Formula	Symmetry	System	Functional	Remark	Result	experiment
ordered In0.8Ga0.2N	I-4, no. 82	-	r2SCAN+rVV10	-	calculated smallest valence-to-conduction band separation at the same k-point 0.18 eV	In0.8Ga0.2N (alloy, P63mc): band gap 0.98 eV (film, 10 K, photoluminescence)
Cs2TlIBr2	P-3m1, no. 164	-	DFT-r2SCAN	-	E_form -1.6 eV atom⁻¹	-
stannite-type Cu2ZnSiTe4 (001) surface	-	-	DFT-r2SCAN	-	surface formation energy 0.4 J m⁻²	-
Ra4Ba4PtHf7O24	P3m1, no. 156	-	r2SCAN+rVV10	-	E_form -3.4 eV atom⁻¹	-
CuGaSi2P4 (101) surface	I-4, no. 82	-	DFT-r2SCAN	may be polar	surface formation energy 1.1 J m⁻²	-
Be3SiAs2Se2	P-4m2, no. 115	-	Boltzmann equation in r2SCAN	-	coherence fraction κC/(κP + κC) at room temperature from r2SCAN BTE calculations 1.10 %; anisotropy factor κ_lat(max)/κ_lat(min) at room temperature from the BTE with the r2SCAN meta-GGA 1.90; 300 K lattice thermal conductivity (LTC) in the lowest-κ direction from r2SCAN Boltzmann transport calculations 47.55 W/mK; r2SCAN BTE mode-averaged phonon linewidth normalized by frequency at room temperature 0.24 %; lattice thermal conductivity (κxx + κyy + κzz)/3 at room temperature (r2SCAN, BTE) 75.97 W/mK; direction-averaged κL (r2SCAN, 300 K, 20 nm grains) 9.93 W/mK	-
Ti3Nb4WC8	R-3m, no. 166	-	DFT-r2SCAN	-	shear modulus G 217 GPa; Young's modulus E 525 GPa	-
K2CdGeSe4	Pca2_1, no. 29	-	DFT-HSE06	-	calculated smallest valence-to-conduction band separation at the same k-point 2.50 eV	-
Tm2W3O12	Pba2	-	r2SCANh	4f levels left out	calculated smallest valence-to-conduction band separation at the same k-point 5.56 eV	-
LiLuSn	F-43m	-	DFT-r2SCAN	-	B0 43 GPa	-
Cu2HgSnTe4	I-42m	(102) surface	DFT-r2SCAN	-	WF 5.1 eV	-
Ga2Al3SeI9	P1, no. 1	-	DFT-r2SCAN	-	volume 44 Å3/atom	-